First-principles data

PBE0@PBE run on NaLiTaNbO6 [R3] finished: calculated band gap = 5.81 eV
HSE06 run on wurtzite BP [P63mc], (10-10) surface, 11.0 Å film finished: electron affinity = 4.16 eV
PBE+D3(BJ) run on HfZr3P4I4 [#156] finished: volume = 26.3 Å³/atom
PBE run on brookite titanium(IV) oxide, (010) surface, 13.8 Å thick finished: ionization potential = 7.84 eV [lab value: TiO2 (anatase, I41/amd): ionisation energy = 7.3 eV (valence band maximum relative to vacuum)]
rev-vdW-DF2 run on In2TeSe [R3m], sheet, 1 layer finished: calculated smallest direct gap = 1.042 eV
PBE run on tin monophosphide [#164], Bi incorporated on the Sn sublattice, 1 of 18 replaced finished: lattice constant a = 4.159 Å, lattice constant c = 7.019 Å, mean distance from the doped site to its 3 nearest neighbours = 2.763 Å, change in volume per atom = 0.817 %
r2SCAN run on CoPdNi [P3m1] (remark: doubtful: it includes the strain energy of another functional's geometry) finished: formation energy = 0.08 eV/atom
PBE run on In4SiGe3O14 [#166] finished: volume = 10.7 Å³/atom
PBEsol run on CoFe [#11] finished: volume = 11.0 Å³/atom [lab value: CoFe (Pm-3m): volume = 11.66 Å³/atom (diffraction)]
PBE+D3(BJ) run on TaMoSe4 [#187], vanadium incorporated on the Mo sublattice, (0001)-oriented, in-plane biaxial strain of -0.75%, 1 of 4 sites doped finished: substitution energy = 0.16 eV
PBEsol run on K2Na3Br5 [#139], Cs incorporated on the K sublattice, 1 of 10 replaced finished: substitution energy = 0.29 eV
PBEsol run on HfZrSnGeO8 [Pmmm] finished: mean distance from Zr to its 6 nearest neighbours = 2.088 Å
MEAM (force field) run on PtAl [#123], (101) surface, 12.8 Å thick (remark: doubtful) finished: surface energy = 1.85 J/m2
HSE06@PBE run on θ-Al2O3 [C2/m], (100) surface, 22.9 Å film finished: ionization potential = 8.15 eV
r2SCAN+rVV10 run on 2H-MoSSe [P63mc], under +1.5% of biaxial strain in the (0001) plane finished: calculated widest gap near the Fermi level = 0.733 eV, calculated gap between filled and empty levels = 0.733 eV [lab value: MoSSe (P3m1): optical gap = 1.68 eV (film, 1 layer, photoluminescence)]
PBE run on CdAlInTe4 [#82] (remark: doubtful) finished: mean electronic relative permittivity = 8.977, long-wavelength refractive index (mean over directions) = 2.996